| Compound | Space group | System | Theory | Remark | Result | experiment |
|---|---|---|---|---|---|---|
| CaLi2 | Fd-3m | at 1.5 GPa | AM05 | - | density of states within about 0.2 eV of the Fermi level 0.805 states/eV per atom | - |
| orthorhombic W3N8 | No. 65 | +1% biaxial strain in the (100) plane | PBEsol | - | computed band gap 0.00 eV | - |
| orthorhombic ordered AlP0.25Sb0.75 | No. 25 | +2% biaxial strain in the (001) plane | r2SCAN | - | mean electron mass 0.27 electron masses | - |
| trigonal ordered CdS0.5Se0.5 | No. 156 | P3m1 order with 50% unlike pairs | HSE06@PBE | - | computed band gap 1.61 eV | - |
| monoclinic ordered Mg0.25Cd0.5Zn0.25Te | No. 6 | at 3 GPa | GLLB-SC | - | hole mass (harmonic mean over directions) 0.290 m_e | - |
| monoclinic ordered SnGe1.5Si0.5N4 | No. 8 | +1.5% biaxial strain in the (001) plane, other dimensions held | HSE06@PBE | - | computed band gap 2.06 eV | - |
| monoclinic RuPd3Si8 | No. 12 | at 4.5 GPa | PBEsol | - | lattice constant a 13.32 Å; lattice constant b 4.020 Å; lattice constant c 6.884 Å; density 5.919 g/cm³; mean distance to the nearest neighbour 2.419 Å; mean distance from the Pd site to its 8 nearest neighbours 2.462 Å | - |
| CdHgSSe | Pmm2 | +3.6% biaxial strain in the (001) plane | r2SCAN | - | lattice constant a 4.428 Å; lattice constant b 4.434 Å; lattice constant c 5.672 Å; density 6.322 g/cm³; mean distance to the nearest neighbour 2.606 Å; shortest distance from S to its first shell of neighbours 2.577 Å | - |
| cubic Li2WO4 | No. 227 | -2.4% biaxial strain in the (001) plane | HSE06@PBE | - | computed smallest direct gap 6.435 eV | - |
| Ruddlesden-Popper Ba2PbO4 | I4/mmm | - | GW (G0W0@PBE) | - | computed band gap 2.15 eV | optical gap 1.45 eV (from a Tauc plot, at an unstated temperature, by diffuse reflectance, on a powder) |
| WSi3C4 | P3m1 | +0.75% biaxial strain in the (0001) plane | PBE | - | density of states within about 0.4 eV of the Fermi level 0.195 states/eV per atom; energy relative to the unstrained cell 1.900 meV/atom; mean in-plane stress, positive in tension 3.680 GPa | - |
| rhombohedral InGaNSb | No. 160 | +1.6% biaxial strain in the (0001) plane | PBEsol | - | lattice constant a 3.940 Å; lattice constant c 19.56 Å; density 6.070 g/cm³; mean distance to the nearest neighbour 2.192 Å; shortest distance from Sb to its first shell of neighbours 2.575 Å; longest distance from Sb to its first shell of neighbours 2.853 Å | - |
| MgAl2SiO6 | P-3m1 | +3% biaxial strain in the (0001) plane | PET-OMAD-S+D3(BJ) (machine-learned potential) | - | energy relative to the unstrained cell 23.58 meV/atom; mean in-plane stress, positive in tension 12.03 GPa | - |
| rhombohedral ordered InSb0.8As0.2 | No. 160 | +3% uniaxial strain along [0001] | PBEsol | - | volume 33.9 Å³ per atom | - |
| Cr2Mn2Sb2O9 | P-3c1 | - | PBE+U | - | volume 11.9 Å³ per atom | - |
| tetragonal Cs2PbSnI6 | No. 83 | - | revPBE+D3(BJ) | doubtful: it includes the strain energy of another functional's geometry | energy of formation -1.31 eV per atom | - |
| trigonal Sc2InN3 | No. 164 | - | GW (G0W0@PBE) | - | computed band gap 2.02 eV | - |
| orthorhombic NiGe | Pnma | - | PBEsol | - | longest distance from Ni to its first shell of neighbours 2.768 Å | - |
| monoclinic CdBe3F8 | No. 12 | - | PBEsol | - | mean distance from the Be site to its 6 nearest neighbours 1.812 Å | - |
| rhombohedral AuNi3 | No. 166 | - | EAM (force field) | - | shear modulus (Hill average) 40.52 GPa; Young's modulus (Hill average) 110.2 GPa; elastic constant C11 194.0 GPa; elastic constant C12 103.2 GPa; elastic constant C13 92.04 GPa; elastic constant C33 220.8 GPa | - |
| ZrGa3 | I4/mmm | - | PBEsol | - | lattice constant a 3.864 Å; lattice constant c 9.031 Å; density 7.398 g/cm³; mean distance to the nearest neighbour 2.732 Å | a = 3.971, c = 8.729 Å (diffraction) |
| SiC | R-3m | - | AM05 | - | volume 11.0 Å³ per atom | SiC (R3m): volume 10.33 Å³/atom (diffraction) |
| Y3LuSi6N8O6 | Cm | - | MACE-MPA-0 (machine-learned potential) | - | energy of formation -2.19 eV per atom | - |
| orthorhombic VTi3Si4 | No. 47 | - | PET-OMat-S (machine-learned potential) | - | shear modulus (Hill average) 45.28 GPa; Young's modulus (Hill average) 122.6 GPa | - |
| marcasite-type RuP2 | - | - | PET-MAD-S 1.6+D3(BJ) (machine-learned potential) | - | volume 14.3 Å³ per atom | volume 14.42 Å³/atom (diffraction) |
| anatase HfO2 | - | -0.5% biaxial strain in the (001) plane | PBEsol | - | lowest optical phonon at the zone centre (negative if imaginary) 117.5 cm⁻¹ | - |
| SnWO5 | Pm | - | r2SCAN | - | computed smallest direct gap 1.203 eV | - |
| wurtzite CuCl | No. 186 | +1.6% uniaxial strain along [1-100] | revPBE | - | mean electron mass 0.29 electron masses | unstrained CuCl (F-43m): electron mass 0.5 m_e (quoted handbook value) |
| hexagonal Na3Ag3CoO4 | No. 186 | - | r2SCAN | - | net moment 0.00 μB per atom | - |
| hexagonal BaInBO3F2 | No. 190 | - | SevenNet-0 (machine-learned potential) | without LO-TO splitting | top optical phonon 1235 cm⁻¹ | - |
| monoclinic SnSi5C6 | No. 8 | -2.4% biaxial strain in the (001) plane | r2SCAN | - | hole mass (harmonic mean over directions) 0.750 m_e; energy relative to the unstrained cell 20.29 meV/atom; mean in-plane stress, positive in tension -12.43 GPa | - |
| cubic Ni2AgSn | No. 225 | - | LAK | - | volume 15.4 Å³ per atom | - |